Simulation summary

SOGGA11 predicts that dicobalt boride (I4/mcm, no. 140) (+0.5% [110] uniaxial strain) has a cell volume per atom of 9.1 A^3/atom. In experiments on unstrained Co2B (I4/mcm), the volume is 8.85 Å³/atom (diffraction).
rVV10 predicts that C₇H₆N₄S (P-1, no. 2) (pressurized to 1 GPa) has a cell volume per atom of 9.9 A^3/atom. When C7H6N4S (P-1) at ambient pressure is measured, the volume is 11.13 Å³/atom (100 K, diffraction).